1. orthorhombic PtSi (Pnma, no. 62): DFT (PBEsol) lattice constant a 5.580 Å, unit cell dimension b 3.603 Å, c-axis length 5.925 Å, density 12.44 g cm⁻³, mean nearest-neighbor separation 2.423 Å; vs lab value: a = 5.577, b = 3.587, c = 5.916 Å (diffraction, on the paper's own axes), density 12.4 g/cm³ (orthorhombic, 298 K)
2. fluorite-type SrCl2 (Fm-3m): PBE+D3(BJ) (remark: without LO-TO splitting) maximum zone-center phonon frequency (no LO-TO splitting) 182 cm^-1
3. Al4PAsSb2 (I-42m): MS2 V/N 25 Å³ per atom
4. antifluorite Li2Se (Fm-3m, no. 225), uniaxially strained by +1.6% along [001]: GW (G0W0 from PBE) calculated bandgap 4.4 eV